Computed values

zinc-blende gallium antimonide by PBEsol => bulk modulus 51 GPa [lab value: bulk modulus = 56.3 GPa (zincblende)]
hcp nickel by PBE => density of states within about 0.2 eV of the Fermi level 2.079 states/eV per atom, spin polarisation near the Fermi level -83.31 %, shear modulus (Hill average) 77.65 GPa, Young's modulus (Hill average) 205.8 GPa, largest spin moment on one atom 0.623 μB, energy relative to the fcc structure 28.63 meV/atom [lab value: Ni (fcc, Fm-3m): shear modulus = 75 GPa, Young's modulus = 207 GPa (average), ordered moment = 0.6 μB (for Ni, 0 K, neutron diffraction)]
Pb2MgSe2Te in P-3m1 by PET-MAD-S 1.6 (machine-learned potential) => lowest optical phonon at the zone centre (negative if imaginary) 46.37 cm⁻¹
fcc tin by PET-MAD-S 1.6 (machine-learned potential) => volume 27.2 Å³ per atom [lab value: Sn (I41/amd): volume = 27.06 Å³/atom (298 K, diffraction)]
monoclinic Cu3NiPt2 in Cm by PBEsol => energy of formation -0.10 eV per atom
trigonal ordered ZnS0.75Se0.25 in P3m1, under an applied pressure of 1.5 GPa by HSE06@PBE => computed band gap 2.82 eV
In2PSb in R-3m by PBEsol (remark: doubtful) => mean Fermi velocity 10.12 10⁵ m/s
CdHgSeTe in R3m by PBE => volume 33.3 Å³ per atom
trigonal ordered AlP0.5As0.5 in P3m1, -2.4% axial strain in the [0001] direction by SevenNet-l3i5 (machine-learned potential) => volume 21.8 Å³ per atom
trigonal ordered In0.5Al0.5N in P3m1 by LDA => volume 12.7 Å³ per atom
L12 PtNi3 in Pm-3m by LDA => density of states within about 0.2 eV of the Fermi level 1.760 states/eV per atom, spin polarisation near the Fermi level -61.91 %, largest spin moment on one atom 0.665 μB
NbTaC2 in P4/mmm by LDA => elastic Debye temperature 701.3 K
InSbSe2Te, sheet by PBEsol => mean distance to the nearest neighbour 2.805 Å, height between the outermost atoms 6.806 Å, lattice constant a 4.077 Å, mean distance from the In site to its 6 nearest neighbours 2.886 Å
rhombohedral ordered Sc0.5Al0.5N in R-3m, biaxial ε_∥ = +3.6%, (10-10) plane by LDA => computed smallest direct gap 1.257 eV
rhombohedral K2SeBr3I3 in R3m by PBEsol (remark: doubtful) => mean electron mass 0.26 electron masses
cubic cadmium stannate in Fd-3m by r2SCAN => bulk modulus 148 GPa